compound	symmetry	case	theory	calculated minimum direct band gap [eV]	experimental value
Ag3PS4	Pmn21	-	PBE0	3.009	band gap 2.43 eV (powder, diffuse reflectance)
HfZr3O8	Pmm2	-	HSE06@PBE	6.230	-
tetragonal In5AlP6	P-4m2, No. 115	-	HSE06@PBE	1.429	-
orthorhombic SiO2	Pccn, No. 56	(100)-plane biaxial strain: +1%	rSCAN	6.299	unstrained SiO2 (P42/mnm): optical gap 8.75 eV (single crystal, 290 K, optical absorption threshold)
CdZnO2	P3m1	-0.5% biaxial strain in the (0001) plane	DFT-HSE06	0.937	-
monoclinic BaTiO2S	Pm, No. 6	-	DFT-HSE06	2.814	-
orthorhombic KAuS5	Ibam, No. 72	+3.6% shear, axes [010] and [001]	GLLB-SC	3.222	-
cubic BaTiO3	-	+5.4% shear, axes [001] and [110]	DFT-PBEsol	1.595	unstrained BaTiO3 (Pm-3m): band gap 3.41 eV (thermal gap from high-temperature equilibrium conductivity (above 600 C), conductivity minimum vs PO2)
SrSeO3	P21/m	-	HSEsol	4.989	-
tetragonal Sn2ZrHfO6	P4/mmm, No. 123	-	HSEsol	2.619	-
8H-SiC	P63mc	-	GFN1-xTB (tight binding)	2.843	SiC (3C, F-43m): smallest direct gap 6.0 eV (298 K)
trigonal Cd3SSeTe	P3m1, No. 156	(0001) in-plane biaxial strain of +3%, no out-of-plane cell relaxation	PBEsol0	1.159	-
HfMoO5	Pmn21	-1.2% uniaxial strain along [010]	HSE06@PBE	2.436	-
Sn2S3Se	Imm2	-2.4% uniaxial strain along [100]	HSE06@PBE	1.221	-
orthorhombic LiAs	P212121, No. 19	at 3 GPa	RPBE	0.472	-
Cs2TlGaF6	Fm-3m	-	PBE+D3(BJ)	5.210	-
trigonal PbSiC2	P3m1, No. 156	-	DFT-PBEsol	0.353	-
tetragonal K5Cl4I	P4/mmm, No. 123	-	PBE0@PBE	5.540	-
GaSe	-	freestanding sheet, ε_biax = +2% in plane	DFT (LDA)	1.810	-
CdPb5O6	-	freestanding sheet	DFT-PBEsol	2.325	-
ZrPtS2Se2	-	freestanding sheet, +3% uniaxial strain along the shortest lattice vector	DFT-r2SCAN	1.270	-
hexagonal HCdOCl	P63mc, No. 186	-	PBE0@PBE	4.610	-
rhombohedral CaBi2SnO6	R-3, No. 148	-	HSE06@PBE	3.991	-
Zr3Si3N8	R3	-4.5% biaxial strain in the (0001) plane	HSE06@PBE	4.106	-
orthorhombic GaAlN2	Pmc21, No. 26	uniaxial [010] strain of -3%	GW (G0W0@PBE)	4.363	-
rutile (TiO2)	-	+0.75% shear, axes [100] and [001]	DFT-PBEsol	1.862	unstrained TiO2 (rutile, P42/mnm): smallest direct gap 3.2 eV
orthorhombic perovskite LaInO3	-	-	PBE0@PBE	4.756	-
cubic perovskite LaAlO3	-	-	PBE0@PBE	6.037	LaAlO3 (perovskite, R-3c): band gap 5.6 eV
GaAlSb2	R3m	at 0.5 GPa	GW (G0W0@PBE)	0.738	-
rhombohedral Zn2HfSnO6	R3, No. 146	(0001)-plane biaxial strain: +2%	DFT-r2SCAN	3.204	-
MgZn3O4	P3m1	-	GW (G0W0@PBEsol)	2.536	MgZn3O4 (alloy, P63mc): band gap 3.83 eV (film, optical absorption)
monoclinic Y3In2Al3N8	Cm, No. 8	-	HSE06@PBE	2.514	-